Benchmark for Na10YbSn12 (I-43m)

Volume: lab: 30.35 Å³/atom (diffraction) | calculated: r²SCAN 30.5 Å³/atom